r2SCAN run on TiTaNbN3 [C2/c] finished: density = 9.727 g/cc, nearest-neighbor distance averaged over all atoms = 2.129 Å, lattice parameter a = 5.355 Å, b-axis length = 9.209 Å, c-axis lattice parameter = 5.323 Å, β (conventional cell) = 108.9 °
PBEsol run on Ni2In-type Co2Ge finished: density = 9.437 g/cc, nearest-neighbor distance averaged over all atoms = 2.347 Å, lattice parameter a = 3.958 Å, c-axis lattice parameter = 4.942 Å, average distance from the Co site to the atoms in its nearest-neighbour shell = 2.540 Å; vs expt.: density = 8.91 g/cm³ (hexagonal, theoretical), a = 3.914, c = 5.004 Å (X-ray diffraction)
PBEsol run on TlNaO [P4/nmm] finished: density = 6.697 g/cc, nearest-neighbor distance averaged over all atoms = 2.326 Å, lattice parameter a = 5.229 Å, c-axis lattice parameter = 4.414 Å, ⟨dNN⟩ (Tl site, 4-fold coordination) = 2.629 Å
PBE run on CaZrO2S [P4/mmm] finished: density = 3.685 g/cc, nearest-neighbor distance averaged over all atoms = 2.334 Å, lattice parameter a = 4.102 Å, c-axis lattice parameter = 5.232 Å, ⟨dNN⟩ (Zr site, 4-fold coordination) = 2.051 Å
PBE run on 3C-GaP finished: density = 4.017 g/cc, nearest-neighbor distance averaged over all atoms = 2.382 Å, lattice parameter a = 5.501 Å, ⟨dNN⟩ (Ga site, 4-fold coordination) = 2.382 Å; vs expt.: density = 4130 kg/m³ (cubic -43m), a = 5.45 Å (300 K)
r2SCAN run on La2ScAlO6 [C2/m] finished: density = 6.128 g/cc, nearest-neighbor distance averaged over all atoms = 2.025 Å, lattice parameter a = 9.580 Å, b-axis length = 5.528 Å, c-axis lattice parameter = 5.578 Å, β (conventional cell) = 125.1 °
PBE run on VNbO4 [Cmmm] finished: density = 5.158 g/cc, nearest-neighbor distance averaged over all atoms = 2.001 Å, lattice parameter a = 6.624 Å, b-axis length = 6.730 Å, c-axis lattice parameter = 3.002 Å, ⟨dNN⟩ (V site, 6-fold coordination) = 2.001 Å
PBEsol run on MgCdTe2 [P-4m2] finished: density = 4.815 g/cc, nearest-neighbor distance averaged over all atoms = 2.793 Å, lattice parameter a = 4.583 Å, c-axis lattice parameter = 6.437 Å, shortest interatomic distance involving Cd = 2.814 Å
PBE run on AuAl3 [Fm-3m] finished: density = 6.654 g/cc, nearest-neighbor distance averaged over all atoms = 2.824 Å, lattice parameter a = 6.522 Å, ⟨dNN⟩ (Al site, 8-fold coordination) = 2.824 Å
PBE+D3(BJ) run on SnVS2Se2 [P-6m2] finished: density = 5.301 g/cc, nearest-neighbor distance averaged over all atoms = 2.554 Å, lattice parameter a = 3.463 Å, c-axis lattice parameter = 11.81 Å, ⟨dNN⟩ (Sn site, 6-fold coordination) = 2.583 Å
PBE run on Tl2YAuCl6 [Fm-3m] finished: density = 4.921 g/cc, nearest-neighbor distance averaged over all atoms = 2.867 Å, lattice parameter a = 10.70 Å, ⟨dNN⟩ (Tl site, 12-fold coordination) = 3.783 Å
PBEsol run on LiSrGaP2 [I-4m2] finished: density = 3.923 g/cc, nearest-neighbor distance averaged over all atoms = 2.599 Å, lattice parameter a = 3.885 Å, c-axis lattice parameter = 12.69 Å, ⟨dNN⟩ (Sr site, 8-fold coordination) = 3.226 Å